Computed values

Li3AgH4S4 [P2] by DFT (PBEsol) -> volume 15.6 Å³/atom
cubic Ga1 Pd1 [#221] by r2SCAN meta-GGA -> volume 14.6 Å³/atom; vs observed: Ga1 Pd1 (P213): volume = 14.68 Å³/atom (295 K, diffraction)
CrB-type YGe [Cmcm] by N12 -> volume 21.6 Å³/atom
A15 Mo3Si [Pm-3n] by vdW-DF3-opt1 -> volume 14.5 Å³/atom; vs observed: volume = 14.58 Å³/atom (diffraction)
hexagonal Al2 Mg4 Ni1 Pd1 [#187], 1 + 1 superlattice by HSE06 hybrid DFT -> volume 17.4 Å³/atom
orthorhombic As1 P1 Zn1 [#24] by DFT (PBEsol) -> volume 19.4 Å³/atom
orthorhombic ordered Mg0.5Zn0.5Se [#65], 1 + 1 superlattice by r2SCAN meta-GGA -> volume 25.6 Å³/atom
C11b Cr2Al [#139] by PET-OMat-S (machine-learned potential) -> volume 12.9 Å³/atom
In2BiAs [P-4m2] by r2SCAN meta-GGA -> volume 33.3 Å³/atom
orthorhombic C3 Hf2 S1 Zr2 [#65], 1 + 1 superlattice by SevenNet-0 (machine-learned potential) -> volume 13.9 Å³/atom
LaYFe2C4 [P1], 2 + 2 superlattice by SevenNet-0 (machine-learned potential) -> volume 13.1 Å³/atom
trigonal Lu1 Sc1 Se2 [#164], 4 + 4 superlattice by r2SCAN meta-GGA -> volume 21.4 Å³/atom
tetragonal ordered Mo3Mg0.5Cd0.5 [#115], 2 + 2 superlattice by r2SCAN meta-GGA -> volume 16.0 Å³/atom
rhombohedral C1 Hg1 N2 [#166] by DFT (PBEsol) -> volume 13.8 Å³/atom; vs observed: C1 Hg1 N2 (P21/c): volume = 15.25 Å³/atom (diffraction)
Hf2ZrTiN2 [P2/m], 2 + 2 superlattice by SevenNet-l3i5 (machine-learned potential) -> volume 15.2 Å³/atom
TiNbC [P-3m1], 2 + 2 superlattice by HSE06 hybrid DFT -> volume 13.5 Å³/atom
monoclinic Cu1 Pd1 Se2 Te2 [#10], 1 + 1 superlattice by HSEsol -> volume 20.8 Å³/atom
C15 TiCr2 by HSE06 hybrid DFT -> volume 13.0 Å³/atom; vs observed: TiCr2 (P63/mmc): volume = 14.05 Å³/atom (diffraction)
tetragonal ordered Sn0.5Ge0.5O2 [#113], 2 + 2 superlattice by r2SCAN meta-GGA -> volume 10.7 Å³/atom
BaMg2CuIn [I4mm] by MACE-MPA-0 (machine-learned potential) -> volume 27.4 Å³/atom
ZrTiCl4Br4 [P2], 1 + 1 superlattice by r²SCAN+D3(BJ) -> volume 28.7 Å³/atom
YZrCoNiAl [Pmm2], 1 + 1 superlattice by DFT (PBEsol) -> volume 16.7 Å³/atom
tetragonal Al1 Nb1 W2 [#123] by HSE06 hybrid DFT -> volume 16.0 Å³/atom
monoclinic Cu4 La2 Ni1 Pt1 [#6], 1 + 1 superlattice by PET-OMat-S (machine-learned potential) -> volume 19.0 Å³/atom
monoclinic Ga1 La1 Se1 Te1 [#6], 2 + 2 superlattice by r2SCAN meta-GGA -> volume 27.5 Å³/atom
monoclinic O1 S1 Te2 U2 [#11], 2 + 2 superlattice by r2SCAN meta-GGA (remark: doubtful: the cell isn't fully relaxed) -> volume 23.9 Å³/atom
rhombohedral Nb1 Ta2 W3 [#166] by HSE06 hybrid DFT -> volume 17.5 Å³/atom
monoclinic Bi1 O4 Y1 [#15] by SevenNet-l3i5 (machine-learned potential) -> volume 13.7 Å³/atom
trigonal ordered Mo0.5W0.5O3 [#143], 2 + 2 superlattice by DFT (PBEsol) -> volume 12.0 Å³/atom
KAuCl4 [C2/c] by PET-OMAD-S+D3(BJ) (machine-learned potential) -> volume 25.0 Å³/atom; vs observed: KAuCl4 (P21/c): volume = 27.61 Å³/atom (diffraction)
cubic Ni4 Sn1 U1 [#216] by DFT (PBEsol) -> volume 13.9 Å³/atom
orthorhombic Ba4 Ga1 Hg3 [#25] by DFT (PBEsol) -> volume 35.2 Å³/atom